First-principles data

We ran DFT (PBEsol) on trimagnesium diantimonide (No. 12) and found that its isotropic shear modulus μ (Hill approximation) is 19.13 GPa, its Hill-averaged Young's modulus is 50.33 GPa, its Voigt-Reuss-Hill Poisson ratio ν$_{VRH}$ is 0.315, its speed of sound (longitudinal, polycrystalline) is 4.175 km s⁻¹, its transverse elastic wave velocity in the polycrystal is 2.168 km s⁻¹ and its Debye temperature from elastic wave velocities is 244.4 K. In experiments on Mg3Sb2 (P-3m1), the shear modulus is 15.7 GPa (resonant ultrasound spectroscopy), the Young's modulus is 41 GPa (approximate value), the longitudinal speed of sound is 3.794 km/s (polycrystal, resonant ultrasound spectroscopy), the transverse speed of sound is 1.98 km/s and the Debye temperature is 241 K (single crystal, calorimetric, T^3 term of low-temperature heat capacity).
We ran HSE06@PBE on Zr2N2S (P-3m1) (-1.5% biaxial strain in the (0001) plane) and found that its theoretical band gap E$_g$ is 1.64 eV. Measurements on Zr2N2S (P63/mmc) find an optical gap of 2.9 eV (film, nanostructure, 99 nm, ellipsometry).
When zinc-blende gallium(III) antimonide (at 4 GPa) is calculated with DFT (PBEsol), the compression modulus is 71 GPa. Experimentally, GaSb (F-43m) at ambient pressure has a bulk modulus of 56.43 GPa.
We ran DFT (PBEsol) on zinc-blende ZnSe (F-43m) (at 1 GPa) and found that its electron effective mass m* is 0.09 m0. Experiment gives ZnSe (F-43m) at ambient pressure an electron mass of 0.16 m_e (zone-centre band edge, estimated for 0 K).